DFT results

[r²SCAN] orthorhombic Cd2HgS2Te in Imm2, No. 44 (remark: doubtful): hole mass (harmonic mean over directions) = 0.175 m_e
[PBEsol] monoclinic As3Ba2Mn2Ni2Sb in C2, No. 5: density of states within about 0.4 eV of the Fermi level = 0.698 states/eV per atom, spin polarisation near the Fermi level = 22.17 %, highest zone-centre vibration of the computed cell = 268.5 cm⁻¹, largest spin moment on one atom = 2.956 μB
[PBEsol] hexagonal AlInMg4Pt2 in P-6m2, No. 187: formation energy = -0.6 eV/atom
[PET-OMAD-S (machine-learned potential)] tetragonal Cu2PtTi in I4/mmm, No. 139: formation energy = -0.5 eV/atom
[rVV10] rhombohedral As2S6Ti in R3, No. 146: calculated band gap = 1.2 eV
[rVV10] BiSbSe3 in P2/m: volume = 29 Å³/atom
[PBEsol] tetragonal ClF2IK2 in I4mm, No. 107: volume = 25 Å³/atom
[PBEsol] MgZn2Sb2 in P-3m1: volume = 23 Å³/atom
[PET-OMAD-S+D3(BJ) (machine-learned potential)] γ-InSe in R3m: mean lattice thermal conductivity at 300 K = 5.581 W/(m K), lattice thermal conductivity across the c axis at 300 K = 7.443 W/(m K), lattice thermal conductivity along the c axis at 300 K = 1.856 W/(m K), mean lattice thermal conductivity at 300 K with a single isotope of each element = 5.672 W/(m K); vs observed: thermal conductivity = 8.5 W/(m K) (γ, in the basal plane), thermal conductivity = 0.76 W/(m K) (along c, 295 K, time-domain thermoreflectance)
[HSE06] cubic AlO6Pb2Ta in Fm-3m, No. 225, pressure: 3 GPa: calculated smallest direct gap = 3.765 eV
[HSE06] orthorhombic AlBiInP in Pmm2, No. 25 (remark: without LO-TO splitting): highest zone-center phonon frequency = 356 cm-1
[PBEsol] triclinic BaPd4Sn4Sr in P-1, No. 2: density of states within about 0.4 eV of the Fermi level = 0.484 states/eV per atom, highest zone-centre vibration of the computed cell = 193.9 cm⁻¹, energy of mixing from BaPd2Sn2 and SrPd2Sn2 in the C2/m structure = 2.733 meV/atom